Computed values

cubic AlCu₄Ta (space group No. 216) was studied in MACE-MPA-0 (machine-learned potential), where its frequency of the lowest Γ-point optical mode (negative values denote imaginary frequencies) equals 61.18 cm⁻¹.
Within DFT-HSE06, Co2PtNi (space group I4/mmm) (-1% biaxial strain in the (100) plane) is found to have a computed bandgap of 0.0 eV.
Within DFT-PBEsol, orthorhombic FH₂Tl₃ (space group No. 71) (at 1.5 gigapascals) (remark: doubtful) is found to have a unit cell dimension a of 3.518 angstrom, a lattice parameter b of 5.296 angstrom, a c-axis lattice parameter of 11.18 angstrom and a mean nearest-neighbor separation of 2.450 angstrom.
orthorhombic LaAlO₃ (lanthanum aluminum oxide) (space group No. 74) was studied in DFT-PBEsol, where its mean atomic volume equals 11 Å³ per atom. In experiments on LaAlO3 (Pm-3m), the volume is 11.11 Å³/atom (diffraction).
Within SevenNet-0+D3(BJ) (machine-learned potential), monoclinic Bi₂OSe₂ (space group No. 12) is found to have a frequency of the lowest Γ-point optical mode (negative values denote imaginary frequencies) of 35.40 cm⁻¹.
Within r2SCAN+SOC, orthorhombic TaW₃ (space group No. 63) is found to have an average DOS within approximately ±0.2 eV of the Fermi level of 0.322 states/eV per atom.
Within PET-OMAD-S (machine-learned potential), trigonal LiS₂Y (space group No. 164) is found to have a single-crystal elastic constant C44 of 14.10 GPa, a polycrystalline Poisson's ratio ν (Hill average) of 0.264, a v_L (polycrystal) of 4.941 km/s, an aggregate shear-wave velocity V_S of 2.798 km/s and an elastic Debye temperature θ_D of 341.5 K.
Within DFT-HSE06, rhombohedral HgMg₂Se₅Zn₂ (space group No. 160) (uniaxial strain ε = +3% along [112̄0]) (remark: without LO-TO splitting) is found to have an ω_max(Γ) of 318 cm⁻¹.